Calculated properties

Crystal; Space group; System; observed; Method; Remark; Result
eta-AuSn₄; Ccce; -; AuSn4 (Aea2): formation enthalpy -39.5 kJ/mol (solution calorimetry); DFT (PBEsol); -; energy of formation -0.13 eV per atom
hexagonal Sc₃GaN; P6₃/mmc; -; -; DFT (PBEsol); -; "elastic constant C33 201.6 GPa; elastic constant C44 32.29 GPa; Poisson's ratio (Hill average) 0.242; longitudinal speed of sound in a polycrystal 6.155 km/s; transverse speed of sound in a polycrystal 3.590 km/s; elastic Debye temperature 463.5 K"
paraguanajuatite (Bi₂Se₃); -; -1.2% uniaxial strain along [11-20]; Bi2Se3 (R-3m): highest zone-centre phonon 178 cm⁻¹ (at 4 K, by Raman scattering, on a single crystal); r²SCAN+D3(BJ); without LO-TO splitting; top optical phonon 186 cm⁻¹
2H-WS₂; P6₃/mmc; +2.25% shear strain between [11-20] and [0001]; -; MACE-MPA-0+D3(BJ) (machine-learned potential); -; lowest optical phonon at the zone centre (negative if imaginary) 20.36 cm⁻¹